intermetallic AgCoAl (I4mm), (100)-oriented surface, 8.7 Å film by r2SCAN -> density of states within about 0.2 eV of the Fermi level 0.716 states/eV per atom
ordered Si0.5Ge0.25Sn0.25 (R3m), (11-20)-oriented surface, 6.2 Å film, hydrogen-capped by r2SCAN -> distance between the film's outermost nuclei other than H 4.224 Å, shortest distance between two atoms other than H 2.390 Å
InAlN2 (P3m1), (11-20) surface, 8.3 Å film by PET-MAD-S 1.6 (machine-learned potential) -> surface energy 1.49 J/m²
AlGa2AsSb2, (010) thin film, about 9 Å thick ({100} on the underlying tetragonal axes), with P for the outermost As by PBE -> ionization energy 4.68 eV
ordered YTa0.5Nb0.5O4 (C2) by PBEsol -> longitudinal speed of sound in a polycrystal 6.218 km/s, transverse speed of sound in a polycrystal 3.312 km/s, elastic Debye temperature 480.3 K
ordered Si1.5Ge0.5C (C222_1), (110)-oriented surface, 13.6 Å film by PBEsol -> surface energy 1.37 J/m²
Heusler TiRu2Al (Fm-3m), neutral Al-on-Ru antisite, 32-atom cell, from the pure elements by SevenNet-0 (machine-learned potential) -> formation energy 0.30 eV
Ag2PdO2 (Immm), (100) surface, 10.7 Å film by MACE-MPA-0 (machine-learned potential) -> surface energy 1.09 J/m²
InGa2As3 (P3m1), (11-20) surface, 6.3 Å film by PBE -> surface energy 0.53 J/m²
rock-salt magnesium sulphide, neutral missing S atom, 32-atom cell, Mg-rich by MACE-MPA-0 (machine-learned potential) -> formation energy 1.43 eV
intermetallic RuIr (Pmmn) by revPBE -> density of states within about 0.2 eV of the Fermi level 0.921 states/eV per atom, mean Fermi velocity 5.071 10⁵ m/s
rock-salt titanium monocarbide (Fm-3m), (001)-oriented surface, 8.6 Å film by LDA -> work function 4.78 eV; vs lab value: work function 3.8 eV ((001) face, experiment quoted from Oshima et al.)
tungsten ruthenium oxide (WRuO4) (Cmmm), (010)-oriented surface, 6.8 Å film by PBEsol -> work function 5.47 eV
SrAs2O6 (P-31m), (11-20)-oriented surface, 7.4 Å film by PBE -> calculated smallest direct gap 2.381 eV
ordered Zn2Ge0.5Si0.5O4 (I-4), neutral Cu interstitial, 28-atom cell, from the pure elements by PBE+D3(BJ) (remark: doubtful: it includes the strain energy of another functional's geometry) -> formation energy 3.85 eV
BAl3P2As2 (P3m1), neutral missing P atom (next to 4 Al), 32-atom cell by HSE06 (remark: doubtful) -> net spin moment of the cell 0.500 μB, largest spin moment on one atom 0.040 μB